First-principles data

With r2SCAN, we obtain for NaSr11Ti8V4N24 in Cm a net moment of 0.00 μB/atom.
Calculations on the (100) facet of Ti5Mn7Sn4 in P-43m with r2SCAN yield a surface energy of 1.52 J/m2.
With r2SCAN+rVV10, we obtain for ordered BiTe0.5Se2.5 in R-3m a density of 6.89 g/cm³, an energy above competing phases of 11 meV/atom and a cohesive energy of 2.91 eV/atom.
With r2SCAN, we obtain for RbPoO3 in Pm-3m a net moment of 0.00 μB/atom.
Calculations on LaAuSn in P63mc with r2SCAN yield a bulk modulus of 73 GPa.
Calculations on ordered AgHg0.5Zn0.5Cl2 in I-42m with r2SCAN yield a volume of 26.9 Å³/atom.
With r2SCAN+U+rVV10, we obtain for Mn2WO7 in P3 a volume of 10.0 Å³/atom.
With r2SCAN, we obtain for the (100) facet of Sc4Co2Pd5Sn4 in P-42m a work function of 3.98 eV.
Calculations on TiIr3 in R-3m with r2SCAN yield a net moment of 0.00 μB/atom.
With r2SCAN+rVV10, we obtain for Bi2S5 in P-1 a volume of 25.5 Å³/atom.
Calculations on CuIn2Si2N5 in Cmc2_1 with PET-MAD, harmonic, on a structure that the potential relaxed and DFT didn't yield a lowest optical phonon at Γ (negative if imaginary) by a learned potential of 80 cm⁻¹, a highest phonon at Γ without the LO shift by a learned potential of 1004 cm⁻¹, a lowest phonon among the waves that double the cell (negative if imaginary) by a learned potential of 55 cm⁻¹, a most imaginary phonon (negative, or 0 if there is none) by a learned potential of 0 cm⁻¹, a top of the phonon spectrum by a learned potential of 1029 cm⁻¹ and a mean phonon frequency by a learned potential of 452 cm⁻¹.
With r2SCAN+rVV10, we obtain for CuTaWO7 in P2_1 a density of 7.63 g/cm³, an energy above competing phases of 35 meV/atom and a cohesive energy of 6.24 eV/atom.
With r2SCAN, we obtain for SrY2BiSe6 in P-1 an energy of formation of -1.66 eV/atom.
Calculations on MgB4O7 in Cmcm with evGW0 from r2SCAN yield a least direct gap by evGW0 of 10.84 eV.
With r2SCAN, we obtain for ordered Ge0.75Si0.25 in Pmma a net moment of 0.00 μB/atom.
With r2SCAN, we obtain for YRh(BO3)2 in P2/c an energy of formation of -2.49 eV/atom.
Calculations on FeCo in P6_3/mmc with r2SCAN yield an energy of formation of 0.05 eV/atom.
With r2SCAN, we obtain for Nb3Mo2C in C2/m an energy of formation of -0.21 eV/atom.
Calculations on La4CoFeTi2Ge2N6 in P-4m2 with r2SCAN (remark: the magnetic order is undecided) yield a largest atomic moment of 2.45 μB, a magnetisation of 0.04 T and a size of the spin polarisation at Fermi level of 18 %.
Calculations on Ba2GeTe2Se2 in P2_1/m with r2SCAN+rVV10 yield a volume of 33.9 Å³/atom. Experimentally, it has a volume of 33.13 Å³/atom (diffraction).
With HSE06, we obtain for La2CuTi2O8 in Cmmm a calculated band gap of 2.41 eV.
Calculations on Fe6Be7 in R-3m with r2SCAN yield a density of 5.44 g/cm³, an energy above competing phases of 38 meV/atom, a cohesive energy of 4.35 eV/atom and a states at Fermi level of 0.44 per eV per atom.
Calculations on BaBiCuF7 in P2/c with r2SCAN yield a largest atomic moment of 0.76 μB, a magnetisation of 0.00 T and a lead of parallel spins over the best other order of -16 meV per magnetic atom.
With HSE06, we obtain for lithium manganate(V) in Pmn2_1 a volume of 10.4 Å³/atom.
With r2SCAN+U, we obtain for NiIn2GeO6 in Pna21 a density of 6.30 g/cm³ and an energy above competing phases of 94 meV/atom.
With r2SCAN, we obtain for Sc2GaVN2 in P6_3/mmc a density of 4.96 g/cm³, an energy above competing phases of 197 meV/atom, a cohesive energy of 5.55 eV/atom and a states at Fermi level of 0.43 per eV per atom.
Calculations on SrMo2O7 in P1 (no spin) with r2SCAN yield a density of 4.32 g/cm³ and a cohesive energy of 5.75 eV/atom.
Calculations on Mg3MoN4 in P-1 with PBEsol yield an energy of formation of -0.82 eV/atom.
With r2SCAN+DMFT at 600 K with J = 0 eV and a fixed double counting, we obtain for Ba2Ti3Sb4 in Ibam (j: 0.0, double counting: fixed, bands: r2scan, kelvin: 600) a magnetic ions' share of the states at the poorer edge of the gap by DMFT, taken as 0 if there is no gap or a wide band sets it of 0.00 %.
Calculations on BaZnTi2N4 in Ama2 with r2SCAN yield a net moment of 0.00 μB/atom.
With r2SCAN, we obtain for SrAlSbO4 in P2_1/c a calculated least direct gap of 3.74 eV.
Calculations on Co3Ni in I4/mmm with PBEsol+DMFT at 600 K with a fixed double counting, paramagnetic yield a paramagnet's gap by DMFT of 0.0 eV, a mass enhancement by DMFT of 2.35, an electronic heat capacity coefficient γ by DMFT, per formula unit of 70.9 mJ/(mol K²), a largest instantaneous local moment along one axis by DMFT of 1.65 μB and a paramagnet's largest lasting local moment along one axis by DMFT of 0.90 μB.